formula; space group; measured; functional; result
Mn; Im-3m; Mn (I-43m): ordered moment 1.9 μB (for Mn); GGA-PBE; "density of states within about 0.2 eV of the Fermi level 2.040 states/eV per atom; mean Fermi velocity 2.632 10⁵ m/s; spin polarisation near the Fermi level 52.37 %; largest spin moment on one atom 0.808 μB"
Hf₅CuSn₃; P6₃/mcm; -; SevenNet-0 (machine-learned potential); volume 20.6 Å³ per atom
SbTaSe4; P-6m2; -; PBE+D3(BJ); calculated band gap 0.00 eV
Zr4CoIr3Sb4; P-43m; -; MACE-MPA-0 (machine-learned potential); lowest optical phonon at the zone centre (negative if imaginary) 100.5 cm⁻¹